Calculated properties

PBEsol predicts that tetragonal Ti$_{3}$CN$_{2}$ (I4/mmm, tetragonal) has a density of states within about 0.2 eV of the Fermi level of 0.346 states/eV per atom, a shear modulus (Hill average) of 206.8 GPa, a Young's modulus (Hill average) of 500.6 GPa, an elastic constant C11 of 554.9 GPa, an elastic constant C12 of 191.1 GPa and an elastic constant C13 of 130.4 GPa.

LDA predicts that tetragonal Mn$_{2}$B (I4/mcm, tetragonal) has a density of states within about 0.2 eV of the Fermi level of 0.814 states/eV per atom.

r2SCAN+SOC gives orthorhombic BaCaIrAgN (Imma, orthorhombic) (+0.5% equibiaxial strain in (001)) a density of states within about 0.2 eV of the Fermi level of 0.432 states/eV per atom.

rSCAN predicts that Li2Hg2PSb (R3m) (-1.5% uniaxial strain along [1-100], other dimensions held) has a density of states within about 0.2 eV of the Fermi level of 0.064 states/eV per atom.

r2SCAN gives monoclinic Sr$_{2}$AgIn$_{3}$ (Cm, monoclinic) a density of states within about 0.2 eV of the Fermi level of 0.477 states/eV per atom, a Drude plasma energy (mean over directions) of 3.428 eV and a resistivity times mean free path, ρλ (mean over directions) of 24.02 10⁻¹⁶ Ω m².

r2SCAN+D3(BJ) predicts that trigonal TiSnS$_{2}$Te$_{2}$ (P3m1, trigonal) has a density of states within about 0.2 eV of the Fermi level of 0.285 states/eV per atom.

PBEsol predicts that rhombohedral MnRhF$_{6}$ (R$\bar{3}$, rhombohedral) (using the CoRhF$_{6}$ cell parameters) has a density of states within about 0.2 eV of the Fermi level of 0.641 states/eV per atom, a spin polarisation near the Fermi level of 100 % and a largest spin moment on one atom of 3.324 μB.

r2SCAN gives tetragonal Sc$_{3}$Al (I4/mmm, tetragonal) a density of states within about 0.2 eV of the Fermi level of 1.016 states/eV per atom, a mean Fermi velocity of 1.811 10⁵ m/s, a Drude plasma energy (mean over directions) of 2.213 eV, a Drude plasma energy (in the basal plane) of 2.200 eV, a Drude plasma energy (along c) of 2.239 eV and a resistivity times mean free path, ρλ (mean over directions) of 26.56 10⁻¹⁶ Ω m².

PBEsol predicts that hexagonal ScCu$_{5}$ (P6/mmm, hexagonal) has a density of states within about 0.2 eV of the Fermi level of 0.585 states/eV per atom, a shear modulus (Hill average) of 55.38 GPa, a Young's modulus (Hill average) of 146.3 GPa, an elastic constant C11 of 204.2 GPa, an elastic constant C12 of 98.02 GPa and an elastic constant C13 of 96.22 GPa.

Experimentally, Ni (Fm-3m) has an ordered moment of 0.6 μB (for Ni, reduced to saturation at 0 K). r2SCAN gives hcp Ni a density of states within about 0.2 eV of the Fermi level of 1.495 states/eV per atom, a mean Fermi velocity of 2.614 10⁵ m/s, a spin polarisation near the Fermi level of -80.26 % and a largest spin moment on one atom of 0.729 μB.

HSE06 gives Nb3Pt2 (I4/mmm) a density of states within about 0.2 eV of the Fermi level of 0.595 states/eV per atom.

PBEsol predicts that orthorhombic PdSbSe (Pmn2$_{1}$, orthorhombic) has a density of states within about 0.2 eV of the Fermi level of 0.497 states/eV per atom, a shear modulus (Hill average) of 29.04 GPa, a Young's modulus (Hill average) of 79.41 GPa, a Drude plasma energy (mean over directions) of 4.296 eV, a resistivity times mean free path, ρλ (mean over directions) of 15.44 10⁻¹⁶ Ω m² and a Poisson's ratio (Hill average) of 0.367.

HSE06 gives hexagonal MoRh$_{2}$ (P6$_{3}$/mmc, hexagonal) a density of states within about 0.2 eV of the Fermi level of 0.615 states/eV per atom.

HSE06 predicts that rhombohedral Ti$_{2}$B (R3m, rhombohedral) has a density of states within about 0.2 eV of the Fermi level of 0.448 states/eV per atom.

r2SCAN gives monoclinic Ru$_{3}$Al$_{5}$ (P2/m, monoclinic) a density of states within about 0.2 eV of the Fermi level of 0.453 states/eV per atom.

HSEsol predicts that cubic Nb$_{6}$AlSn (Pm$\bar{3}$, cubic) has a density of states within about 0.2 eV of the Fermi level of 1.006 states/eV per atom.